DFT results

With r2SCANh, we obtain for B2CdMgO5 (space group Pc) a calculated least direct gap of 4.58 eV, a density of 4.29 g/cm³ and an energy above competing phases of 37 meV/atom.
With hybrid DFT (HSE06), we obtain for TlMgBr3 (space group Pnma) a calculated least direct gap of 4.31 eV.
With DFT (r2SCAN), we obtain for Cs3F11Zr2 (space group I4/mmm) a calculated least direct gap of 7.32 eV.
With HSEsol, we obtain for Ca2N2Pd (space group Immm) a calculated least direct gap of 2.60 eV and a density of 5.05 g/cm³.
Calculations on CrCsS2 (space group Immm) with r2SCAN+rVV10 yield a calculated least direct gap of 0.67 eV.
Calculations on S6SnTe2 (space group P-31m) with DFT-PBE yield a calculated least direct gap of 0.93 eV.
Calculations on F2Fe (space group C2/m) with r2SCAN+U yield a calculated least direct gap of 2.77 eV.
Calculations on BaCeO3 (space group Imma) with hybrid DFT (HSE06) yield a calculated least direct gap of 4.12 eV. When BaCeO3 (Pnma) is measured, the band gap is 4.1 eV (optical absorption).
With r2SCANh, we obtain for F8TiV (space group P4/mmm) a calculated least direct gap of 2.92 eV and a density of 3.40 g/cm³.
Calculations on Ca5Lu4O11 (space group C2/m) with hybrid DFT (HSE06) yield a calculated least direct gap of 5.31 eV.
Calculations on O2PbPd (space group Imma) with hybrid DFT (HSE06) yield a calculated least direct gap of 1.70 eV and a density of 9.43 g/cm³.
Calculations on Br6RbRu (space group R-3m) with r2SCAN+rVV10 yield a calculated least direct gap of 0.25 eV.